{"compound": "RuSn8", "space_group": "#189", "method": "PBEsol+DMFT", "calculated band gap [eV]": 0.00}
{"compound": "In8Sn3", "space_group": "#12", "method": "WC", "calculated band gap [eV]": 0.00}
{"compound": "BaCaZn(110) surface", "space_group": "#129", "system": "8.1 Å film", "method": "BEEF-vdW", "calculated band gap [eV]": 0.00}
{"compound": "HfTiSe2Te2", "space_group": "Cm", "system": "sheet, 2 layers", "method": "HSE06+D3(BJ)", "calculated band gap [eV]": 0.00}
{"compound": "Rb2CuCl2Br2", "space_group": "#64", "method": "LDA", "calculated band gap [eV]": 0.35, "experimental value": "optical gap 1.88 eV (powder, called the band gap by the source)"}
{"compound": "MoVC2(10-10) surface", "space_group": "#164", "system": "7.4 Å film", "method": "LDA", "calculated band gap [eV]": 0.00}
{"compound": "BaHfAs2", "space_group": "#194", "method": "PBEsol", "calculated band gap [eV]": 0.00}
{"compound": "Ta2Fe3Ga(10-10) surface", "space_group": "#194", "system": "12.5 Å film", "method": "HSEsol", "calculated band gap [eV]": 0.00}
{"compound": "ZrCuGa(100) surface", "space_group": "#62", "system": "12.9 Å film", "method": "HISS", "calculated band gap [eV]": 0.00}
{"compound": "ScSeS(100) surface", "space_group": "#2", "system": "11.2 Å film", "method": "PBEsol", "calculated band gap [eV]": 0.45}
{"compound": "Mg2STe(110) surface", "space_group": "#122", "system": "6.4 Å film", "method": "HISS", "calculated band gap [eV]": 3.65}
{"compound": "Sb2Te3Se2", "space_group": "Cm", "method": "rev-vdW-DF2", "remark": "doubtful: the gap is so narrow that the bands may be crossed or inverted", "calculated band gap [eV]": 0.14}
{"compound": "SrAg2Te2", "space_group": "P-3m1", "system": "(11-20) surface, 11.6 Å film", "method": "HSE06", "calculated band gap [eV]": 1.90}
{"compound": "CaLaPd2As2", "space_group": "P-3m1", "method": "PBEsol", "calculated band gap [eV]": 0.00}
{"compound": "AsS2", "space_group": "#5", "system": "two-dimensional structure, 2 layers", "method": "r2SCAN+D3(BJ)", "calculated band gap [eV]": 2.18}
{"compound": "Ba3SrMg2Si4O14", "space_group": "Cm", "method": "HSE06", "calculated band gap [eV]": 6.29}
{"compound": "Au6In3Sb2(001) surface", "space_group": "#14", "system": "9.8 Å film", "method": "HISS", "calculated band gap [eV]": 0.00}
{"compound": "Nb2CSe2", "space_group": "R-3m", "system": "sheet, 3 layers", "method": "HSE12s", "calculated band gap [eV]": 0.00}
{"compound": "Ti2Ni2Al", "space_group": "#127", "method": "r²SCAN", "calculated band gap [eV]": 0.00}
{"compound": "Co2Ru4Ge2Si", "space_group": "#38", "method": "HISS", "calculated band gap [eV]": 0.00}
{"compound": "helvine (Be3Mn4Si3O12S)", "method": "r²SCAN", "remark": "not the ground state", "calculated band gap [eV]": 2.77}
{"compound": "Sc6Ag5AuAl6", "space_group": "#143", "method": "HSE06", "calculated band gap [eV]": 0.00}
{"compound": "VCr(111) surface", "space_group": "#227", "system": "6.6 Å film", "method": "LDA", "calculated band gap [eV]": 0.00}
{"compound": "PdAu2Zn2(0001) surface", "space_group": "#166", "system": "9.5 Å film", "method": "r²SCAN", "calculated band gap [eV]": 0.00}
{"compound": "Mo2GaC MAX phase(10-10) surface", "system": "5.3 Å film", "method": "PBEsol", "calculated band gap [eV]": 0.00, "experimental value": "bulk Mo2GaC (P63/mmc): band gap 0 eV (a metal, no gap)"}
{"compound": "MgPbSnS3(11-20) surface", "space_group": "#156", "system": "5.9 Å film", "method": "PBEsol", "calculated band gap [eV]": 0.37}
{"compound": "Ta3W4Cr(110) surface", "space_group": "#123", "system": "11.1 Å film", "method": "HSE06", "calculated band gap [eV]": 0.00}
{"compound": "ScRuCoP2", "space_group": "I-4m2", "system": "(100) surface, 3.8 Å film", "method": "PBEsol", "calculated band gap [eV]": 0.00}
{"compound": "WIr2Al", "space_group": "#123", "method": "PBEsol", "calculated band gap [eV]": 0.00}
{"compound": "Sc3Hf2ZrN6(010) surface", "space_group": "#12", "system": "4.8 Å film", "method": "HSE06", "calculated band gap [eV]": 0.00}
{"compound": "Na2H4InO4Cl", "space_group": "#129", "method": "r²SCAN", "calculated band gap [eV]": 4.06}
{"compound": "Cs2Tl3Cl5", "space_group": "#12", "method": "HSE06", "calculated band gap [eV]": 3.96}